Simulation summary

crystal & symmetry & system & method & remark & refractive index & birefringence & measured \\
\hline
Ba2TbNbO6 & No. 87 & - & RPBE & of the electrons alone, at long wavelengths & 2.19 & 0.0165 & - \\
rutile MgF2 & No. 136 & - & PBE & of the electrons alone, at long wavelengths & 1.42 & 0.0136 & refractive index = 1.389 (polycrystal, at 587.6 nm, hot-pressed), size of the birefringence = 0.012 (single crystal, green light, optically positive) \\
rock salt AgBr & - & at the r2SCAN+rVV10 geometry & r2SCAN & of the electrons alone, at long wavelengths & 2.31 & 0.000 & refractive index = 2.253 (at 589.3 nm) \\
Sr2AlNbO6 & Fm-3m & - & r2SCAN+D3 & of the electrons alone, at long wavelengths & 2.06 & 0.000 & - \\
Ba2TiGe2O8 & No. 35 & structure relaxed with r2SCAN+D4 & r2SCAN & of the electrons alone, at long wavelengths & 1.81 & 0.0341 & - \\
ReO3-type ScF3 & - & - & BLYP & of the electrons alone, at long wavelengths & 1.49 & 0.000 & refractive index = 1.401 (at 589 nm) \\
rutile (TiO2) & - & - & revPBE & of the electrons alone, at long wavelengths & 2.80 & 0.297 & refractive index = 2.7 (rutile, pigment), size of the birefringence = 0.287 (rutile, visible) \\
perovskite KMgF3 & Pm-3m & - & PBE0 & of the electrons alone, at long wavelengths & 1.41 & 0.000 & refractive index = 1.404 (at 632.8 nm) \\
Ca3ZrSi2O9 & No. 14 & - & r2SCAN & of the electrons alone, at long wavelengths & 1.77 & 0.0273 & refractive index = 1.658 (baghdadite, single crystal, at 589 nm, middle principal value, natural, about 11% Ti on Zr site) \\
CaSi2B2O8 & No. 62 & - & PBE & of the electrons alone, at long wavelengths & 1.68 & 0.00551 & refractive index = 1.633 (danburite, at 589 nm), size of the birefringence = 0.006 (danburite, single crystal, at 589 nm) \\
1:2 ordered perovskite Ba3MgTa2O9 & - & - & HSEsol & of the electrons alone, at long wavelengths & 2.03 & 0.0201 & - \\
cubic BaZrO3 & No. 221 & - & PBE+D3 & of the electrons alone, at long wavelengths & 2.21 & 0.000 & - \\
rock salt LiH & - & - & HSEsol & of the electrons alone, at long wavelengths & 2.03 & 0.000 & refractive index = 1.9847 (at 589.2 nm, 298 K, prism refraction) \\
normal spinel MgAl2O4 & - & using the r²SCAN-relaxed structure & r2SCAN with independent particles and HSE06's gap, at 589 nm & - & 1.68 & 0.000 & refractive index = 1.72 (cubic spinel, ceramic) \\
layered perovskite Nd2Ti2O7 & - & - & PBE & of the electrons alone, at long wavelengths & 2.33 & 0.126 & - \\
fluorite CdF2 & - & - & PBE0 & of the electrons alone, at long wavelengths & 1.58 & 0.000 & refractive index = 1.56 (C1 (fluorite), at 589 nm) \\